First-principles data

The (11-20) surface plane of Zn2SeTe (R3m) (8.4 Å thick film) was studied in HSE06@PBE, where its ionisation energy equals 6.00 eV. A 2D form of SbVC2 (R3m) (2 ML) was studied in hybrid DFT (HSE06) (remark: doubtful: the step to a band edge, which was taken from another method's bands, may not hold here), where its conduction band minimum below the vacuum level equals 5.48 eV. The (11-20) surface plane of InGa3Sb4 (R3m) (6.7 Å thick film) was studied in DFT (PBE), where its ionisation energy equals 4.60 eV. The (10-10) surface plane of TiWGe (P-62m) (12.1 Å thick film) was studied in DFT (r2SCAN) (remark: doubtful: it includes the strain energy of another functional's geometry), where its E_surf equals 2.25 J/m^2. A sheet of 2H-MoTe2 (P63/mmc) (1 layer) was studied in DFT (LDA), where its hole effective mass m_h* harmonically averaged over directions equals 0.692 m0. Experimentally, HgS (F-43m) has an optical gap of 0.54 eV (film, absorption edge from transmission and reflection). The (110) surface plane of beta-mercury sulfide (F-43m) (8.3 Å thick film) was studied in hybrid DFT (HSE06), where its calculated E_g^dir equals 1.561 eV. Within DFT (r2SCAN), N substituting for O (site 3 of 3) in a sheet of SbAsO4 (1 in 16) is found to have a cell length a of 4.911 Å, a lattice parameter b of 6.975 Å, a vertical distance between the top and bottom atoms of 3.349 Å, a d_avg (doped site to nearest atom) of 1.809 Å and a relative variation of the area per atom of 1.052 %. Within WC, HfTiNb2Ge8 (C222) is found to have a N(E) within ~0.4 eV of E_F of 0.327 states/eV per atom and a mixing enthalpy with respect to F222 TiNbGe4 and F222 HfNbGe4 of 0.414 meV per atom.